Q: What does rev-vdW-DF2 give for an ethylbenzene adlayer on Ru(10-15) (1.35 nm² cell, PhEt: ethylbenzene) (remark: a forced packing, past saturation)?
A: The work function (4.4 per nm²) is 3.31 eV and the mean Bader charge per adsorbate (4.4 per nm²) is -0.33 e.

Task: estimate the HSE06 on r2SCAN geometries result for an O atom (of a hydroxyl; neighbours Zn at 1.97 Å (which has 4 O), Zn at 2.05 Å (4 O), In at 2.23 Å (6 O); H at 0.988 Å; 0.99 Å from the defect) at interstitial H (charge +1; as a hydroxyl; nearest metals In at 2.3 Å, Zn at 2.4 Å, Zn at 2.4 Å, Ga at 2.7 Å and In at 2.8 Å) in amorphous InGaZnO<sub>4</sub> cooled from the melt at 3 K/ps (remark: such values missed their lab check; a learned potential made the glass; includes a lasting rearrangement of the glass).
Answer: quadrupole coupling C_Q of ¹⁷O -4.43 MHz and field-gradient asymmetry η 0.21

Q: What does RPBE give for Ag in Fm-3m, #225?
A: The volume is 19 Å³ per atom.
Experimentally, it has a volume of 16.87 Å³/atom (diffraction).

Task: estimate the r2SCAN+rVV10 result for the etch step *IrCl2 + *Cl → IrCl3(g) (the Ir is an adatom, and takes Cl from the terrace) on Ir(111) + 5.9 Cl nm⁻² (terrace) (surface area of 1.02 nm² per cell) (remark: not checked against measurements).
Answer: activation barrier 0.31 eV and reverse barrier (from the adsorbed products) 0.53 eV